Calculated properties

TiCr2Ge6 in C222, (001)-plane biaxial strain: -3% by BLYP -> mean atomic volume 15.5 Å³/atom
CuAu-ordered GaP0.5As0.5 in P-4m2, +1% biaxial strain in (001), no Poisson relaxation by PBE -> E_strain 1.910 meV/atom, average in-plane stress (tensile positive) 1.515 GPa
ordered Ga0.75Al0.25N in P3m1 by GW (G₀W₀@PBE) -> calculated bandgap 3.61 eV [expt.: Ga0.75Al0.25N (alloy, P63mc): band gap 3.95 eV (film, 106 nm, 300 K, spectroscopic ellipsometry)]
ordered Ga0.5Al0.5Sb in R3m, (0001)-plane biaxial strain: +1% by LDA -> calculated bandgap 0.19 eV
RhCu2Al3 in Fmm2 by PBEsol -> ΔHf -0.31 eV/atom
MnCoPd2 in Pmmm, -1.2% biaxial strain in the (100) plane by PBE -> maximum distance from Mn to its first-shell neighbors 2.797 Å, lattice strain Δd/d0 of the (100) planes 0.967 %
Sc2YAlN4 in Cm by LDA -> calculated minimum direct energy gap 1.196 eV
PdAu in R-3m, +2.25% biaxial strain in (0001), no Poisson relaxation by PBEsol -> mean nearest-neighbour (NN) spacing 2.828 Å, shortest Au–neighbor distance in the first coordination shell 2.828 Å, maximum distance from Au to its first-shell neighbors 2.881 Å
WReS4 in P-6m2, P = 1.5 GPa by LDA -> density of states within about 0.2 eV of the Fermi energy 0.577 states/eV per atom
ordered Ga0.25Sc0.75N in Pm by PBE -> mean atomic volume 13.1 Å³/atom
DyFeSn2 in Cmcm by PBE -> cell length a 4.415 Å, unit cell dimension b 16.89 Å, c-axis length 9.495 Å
CuZnS2 in C2/m by PBEsol -> mean atomic volume 16.1 Å³/atom
B2 MgSc in Pm-3m, uniaxial [110] strain of +2% by PET-MAD-S 1.6 (machine-learned potential) -> E_strain 2.338 meV/atom, uniaxial normal stress (compression negative) 1.605 GPa
Ba5Co17Si8 in Amm2 by PBE -> cell length a 3.970 Å, unit cell dimension b 25.69 Å, c-axis length 9.297 Å
Zn2NBr, ultrathin sheet by LAK -> EA 3.39 eV
Ba2LaNbO6 in Fm-3m by PBE -> mean atomic volume 16.7 Å³/atom [expt.: Ba2LaNbO6 (C2/m): volume 16.10 Å³/atom (diffraction)]
ZnTe (zinc telluride) in F-43m, +1% biaxial strain in (001), no Poisson relaxation by PBEsol -> E_strain 1.425 meV/atom, average in-plane stress (tensile positive) 1.081 GPa
AgSn in P63/mmc by r2SCAN (remark: without LO-TO splitting) -> highest optical phonon frequency at Γ 183 cm⁻¹
AgP2 (silver diphosphide) in P21/c, (001)-plane biaxial strain: -2% by PBEsol -> cell length a 6.017 Å, unit cell dimension b 4.920 Å, c-axis length 7.868 Å, theoretical density 5.233 g/cm^3, mean nearest-neighbour (NN) spacing 2.272 Å, shortest Ag–neighbor distance in the first coordination shell 2.443 Å [expt.: AgP2 (P21/c): a = 6.217, b = 5.059, c = 7.806 Å (on the paper's own axes); unstrained AgP2 (P21/c): density 5.01 g/cm³]
In3Al2As2Sb3 in Imm2, -2.25% biaxial strain in the (001) plane by MACE-MPA-0 (machine-learned potential) -> E_strain 5.559 meV/atom, average in-plane stress (tensile positive) -1.300 GPa
InGa2Sb2As in Imm2 by PBEsol -> ΔHf -0.13 eV/atom
D03 Fe3Ga in Fm-3m by PBE -> density of states within about 0.2 eV of the Fermi energy 0.942 states/eV per atom, Fermi-surface average of vF 2.537 10⁵ m/s, spin polarization P close to the Fermi level -46.04 %, largest on-site spin moment 2.393 μB [expt.: ordered moment 2.18 μB (for Fe, 298 K, site D)]
TaSi3C2Ge2 in P3m1 by rev-vdW-DF2 -> theoretical density 5.986 g/cm^3, mean nearest-neighbour (NN) spacing 2.141 Å, cell length a 3.017 Å, c-axis length 15.29 Å, average distance from the Ta site to its first coordination shell 2.098 Å
rutile (titanium dioxide), uniaxial [001] strain of -1.6% by PBE -> cell length a 4.672 Å, c-axis length 2.920 Å, theoretical density 4.161 g/cm^3, mean nearest-neighbour (NN) spacing 1.948 Å, shortest Ti–neighbor distance in the first coordination shell 1.948 Å, maximum distance from Ti to its first-shell neighbors 2.014 Å [expt.: unstrained TiO2 (rutile, P42/mnm): a = 4.58 Å, density 4.24 g/cm³ (specific gravity of mineral)]